{"formula": "C4Cl4S3", "sg": "No. 2", "case": "under biaxial strain of +1.5% in the (001) plane", "xc": "r2SCAN+rVV10", "volume [Å³ per atom]": 20.9, "experimental value": "unstrained C4Cl4S3 (P-1): volume 21.18 Å³/atom (180 K, diffraction)"}
{"formula": "Bi3SbSeTe5", "sg": "No. 6", "case": "under biaxial strain of +1% in the (001) plane", "xc": "GFN1-xTB (tight binding)", "volume [Å³ per atom]": 29.5}
{"formula": "BaSr2Ti3O9", "sg": "P4/mmm", "xc": "PET-OMAD-S (machine-learned potential)", "volume [Å³ per atom]": 12.0}
{"formula": "In2Al4As3P3", "sg": "No. 156", "xc": "PBEsol", "volume [Å³ per atom]": 23.3}
{"formula": "Pd4Ag5", "sg": "No. 71", "case": "under biaxial strain of +1.5% in the (100) plane", "xc": "r2SCAN", "volume [Å³ per atom]": 16.4}
{"formula": "TaAg3Al2", "sg": "No. 194", "xc": "SOGGA11", "volume [Å³ per atom]": 17.7}
{"formula": "ordered Cd0.8Hg0.2S0.8Te0.2", "sg": "No. 8", "xc": "MACE-MPA-0 (machine-learned potential)", "volume [Å³ per atom]": 28.2}
{"formula": "Ta2WRu4Co", "sg": "No. 12", "xc": "r2SCAN", "volume [Å³ per atom]": 14.5}
{"formula": "Mn2Fe5Co", "sg": "No. 44", "xc": "MACE-MPA-0 (machine-learned potential)", "volume [Å³ per atom]": 10.9}
{"formula": "V2Ta3Nb2C7", "sg": "No. 160", "case": "+2.4% uniaxial strain parallel to [0001]", "xc": "PET-OMAD-S (machine-learned potential)", "volume [Å³ per atom]": 10.5}
{"formula": "MoCo2Al3", "sg": "No. 123", "xc": "PBEsol", "volume [Å³ per atom]": 12.5}
{"formula": "tellurium tetrabromide", "sg": "No. 141", "xc": "PET-MAD-S 1.6+D3(BJ) (machine-learned potential)", "volume [Å³ per atom]": 34.0}
{"formula": "Be2SnPbAs4", "sg": "No. 82", "xc": "PET-OMAD-S (machine-learned potential)", "volume [Å³ per atom]": 22.4}
{"formula": "AlNi", "sg": "C2/m", "case": "+3% biaxial strain in the (001) plane", "xc": "PBEsol", "volume [Å³ per atom]": 13.1, "experimental value": "unstrained AlNi (Pm-3m): volume 11.96 Å³/atom (diffraction)"}
{"formula": "dichromium nitride", "sg": "No. 136", "xc": "MACE-MPA-0 (machine-learned potential)", "volume [Å³ per atom]": 9.6, "experimental value": "Cr2N (P-31m): volume 9.97 Å³/atom (diffraction)"}
{"formula": "CdPt5Pd2", "sg": "I4/mmm", "xc": "r2SCAN", "volume [Å³ per atom]": 15.5}
{"formula": "InB3N4", "sg": "No. 160", "xc": "r2SCAN", "volume [Å³ per atom]": 8.0}
{"formula": "V3Ru2", "sg": "No. 123", "xc": "PBEsol", "volume [Å³ per atom]": 13.0}
{"formula": "Nb4Au3", "sg": "P6/mmm", "xc": "PBEsol", "volume [Å³ per atom]": 17.4}
{"formula": "Ti3C2", "sg": "No. 166", "case": "at 5 GPa", "xc": "SG4", "volume [Å³ per atom]": 11.4}
{"formula": "Ca2AlNbO6", "sg": "No. 225", "xc": "SevenNet-l3i5 (machine-learned potential)", "volume [Å³ per atom]": 11.7}
{"formula": "cubic perovskite TlNiF3", "case": "under biaxial strain of -2% in the (110) plane", "xc": "HSE06", "volume [Å³ per atom]": 13.6}
{"formula": "CsMg2Pb2As3", "sg": "No. 47", "xc": "r2SCAN", "volume [Å³ per atom]": 31.6}
{"formula": "indium bismuthide", "sg": "No. 187", "case": "+1% uniaxial strain parallel to [0001]", "xc": "PBEsol", "volume [Å³ per atom]": 28.8, "experimental value": "unstrained InBi (P4/nmm): volume 29.88 Å³/atom (diffraction)"}